compound  space group  system  expt.  method  mean atomic volume [Å³ per atom]
Mo₃RhAl₄  No. 65  -  -  GGA-PBEsol  15
Cu₂Co₂PtNi  No. 123  +1% biaxial strain in the (001) plane  -  r²SCAN  12
Mg₂Rh  No. 15  -  -  r2SCAN+SOC  16
Ta₂W₂Al  No. 139  -  -  PET-OMat-S (machine-learned potential)  17
KTlSSe  No. 24  -  -  MACE-MPA-0 (machine-learned potential)  34
NiIr₃Co₄  No. 21  -  -  PET-OMat-S (machine-learned potential)  12
LaZr₂N₃  No. 139  -  -  r²SCAN  14
Ir₂RhZn  No. 119  -  -  r²SCAN  14
CdRhNiIn  No. 216  -  -  MACE-MPA-0 (machine-learned potential)  16
Cd₂Ge₂AsP₂Sb  No. 5  -  -  GGA-PBEsol  25
MgScZr  No. 129  -  -  optB88-vdW  23
ZrCuAg  P4/nmm  -  -  GGA-PBEsol  17
CoNi₂Al  No. 166  -  -  HSE  12
La2Zn3Ge  Pmm2  -  -  DFT-LDA  22
VWGe₄  No. 12  -  -  HSE  15
ZnSnF₆  No. 149  -  ZnSnF6 (R-3): volume 13.55 Å³/atom (diffraction)  r²SCAN  13
ZrTiSnS₆  No. 156  +2% uniaxial strain along [11-20]  -  r2SCAN+D3(BJ)  22
CdAg  I41/amd  -  CdAg (Pm-3m): volume 18.46 Å³/atom (diffraction)  MACE-MPA-0 (machine-learned potential)  19
Hf2Ti2CN  Pm  -  -  r2SCAN+D3(BJ)  14
Zn2SSe  P-4m2  at 4.5 GPa  -  SCAN  20
Ba2OS  R-3m  -  -  MS1  27
SrGa2O4  C2  -  SrGa2O4 (P21/c): volume 14.42 Å³/atom (diffraction)  GGA-PBEsol  14
CaMg₂Ga₄  No. 139  -  -  GGA-PBEsol  20
Cr₂AlB₂  No. 65  -  -  GGA-PBEsol  9